Computed values

## Li6BiSb (#123)
DFT-PBEsol results
volume: 17.7 Å³/atom

## Li3AgIn2Cl6 (#5)
HSE06+BSE results
refractive index at 589 nm with excitons: 2.283

## GaNbO4 (gallium niobate) (#119)
DFT-PBEsol results
bulk modulus: 181 GPa

## Ti2GeO (R3m)
DFT-r2SCAN results
density: 6.018 g/cm³
mean distance to the nearest neighbour: 2.303 Å
lattice constant a: 2.869 Å
lattice constant c: 21.41 Å
mean distance from the Ge site to its 6 nearest neighbours: 2.733 Å

## rhombohedral perovskite LaCuO3, -2.4% [0001] uniaxial strain
r2SCAN+SOC results
volume: 11.4 Å³/atom
experiment: unstrained LaCuO3 (R-3c): volume = 11.54 Å³/atom (diffraction)

## YGaCO (R-3m)
DFT-r2SCAN results
lowest optical phonon at the zone centre (negative if imaginary): 91.97 cm⁻¹

## CdHg3ZnS5 (#160)
DFT-r2SCAN results
lowest optical phonon at the zone centre (negative if imaginary): 18.31 cm⁻¹

## Li5AuO2Te (#123)
PET-OMAD-S (machine-learned potential) results
volume: 14.9 Å³/atom

## Ti6BAs2 (#189)
MACE-MPA-0 (machine-learned potential) results
bulk modulus: 167 GPa

## NbCu2 (#139)
HISS+SOC results
theoretical band gap: 0.00 eV

## NaTl2GaF6 (P-3m1)
DFT-PBEsol results
shear modulus (Hill average): 7.96 GPa
Young's modulus (Hill average): 19.56 GPa
elastic constant C11: 24.04 GPa
elastic constant C12: 9.95 GPa
elastic constant C13: -0.73 GPa

## Rb5ClI4 (#71)
DFT-PBEsol results
mean electronic relative permittivity: 2.792
long-wavelength refractive index (mean over directions): 1.671